Calculated properties

| formula | space group | case | theory | remark | result | measured |
|---|---|---|---|---|---|---|
| NaLiS | P4/nmm | - | DFT-PBEsol | - | atomic volume 17 Å³/atom | - |
| MoPt2Au2 | P-3m1 | +1% uniaxial strain along [1-100] | optB86b-vdW | - | density of states within about 0.2 eV of the Fermi energy 0.875 states/eV per atom | - |
| orthorhombic Zr₂Ni₂Si | Immm | - | r2SCAN+rVV10 | - | density of states within about 0.2 eV of the Fermi energy 0.784 states/eV per atom | - |
| cubic Hf₃TiRh₄P₄ | P4̄3m | - | PET-OMat-S (machine-learned potential) | without LO-TO splitting | highest-frequency Γ mode without LO–TO splitting 315 cm-1 | - |
| Cr3Si-type Nb₃Si | - | under uniaxial strain of -0.5% in the [110] direction | WC | - | density of states within about 0.2 eV of the Fermi energy 1.357 states/eV per atom | - |
| ScInS2 | R3m | -2.4% biaxial strain in the (0001) plane | DFT-PBEsol | - | atomic volume 21 Å³/atom | - |
| trigonal KMgPCl₆ | P312 | +3.6% biaxial strain in (101̄0), no Poisson relaxation | DFT-PBEsol | without LO-TO splitting | highest-frequency Γ mode without LO–TO splitting 362 cm-1 | - |
| tetragonal In₃GaAl₂Sb₆ | P4̄m2 | - | DFT-PBEsol | without LO-TO splitting | highest-frequency Γ mode without LO–TO splitting 314 cm-1 | - |
| rhombohedral Y₂SSe₂ | R3̄m | at the lattice parameters of Bi₂SSe₂ | rVV10 | without LO-TO splitting | highest-frequency Γ mode without LO–TO splitting 241 cm-1 | - |
| tetragonal Pd₂Au₂Al | I4/mmm | - | PET-OMAD-S (machine-learned potential) | - | lowest zone-centre optic mode frequency (negative when imaginary) 73.39 cm-1 | - |
| HgTe | F-43m | +1% uniaxial strain along [111] | DFT (r2SCAN) | - | atomic volume 36 Å³/atom | unstrained HgTe (F-43m): volume = 33.50 Å³/atom (diffraction) |
| hexagonal Ta₄V₃ | P6/mmm | - | DFT (r2SCAN) | - | density of states within about 0.2 eV of the Fermi energy 0.944 states/eV per atom | - |
| Ba3Mg2Cu2Bi4 | P-3m1 | - | hybrid DFT (HSE06) | - | mass density 6.632 g/cc; nearest-neighbor distance averaged over all atoms 3.053 angstrom; a-axis lattice constant 4.806 angstrom; cell length c 17.82 angstrom; mean first-shell distance ⟨R⟩ for the Bi site 2.870 angstrom | - |
| rhombohedral BaLa₂SnO₆ | R3 | under uniaxial strain of +3% in the [0001] direction | DFT (r2SCAN) | without LO-TO splitting | highest-frequency Γ mode without LO–TO splitting 564 cm-1 | - |
| TiNbAu | P4/nmm | +0.8% uniaxial strain along [100] | MACE-MPA-0 (machine-learned potential) | - | atomic volume 17 Å³/atom | - |
| C49 HfSi₂ | Cmcm | 16 GPa | DFT-PBEsol | - | atomic volume 14 Å³/atom | HfSi2 (Cmcm) at ambient pressure: volume = 16.23 Å³/atom (diffraction) |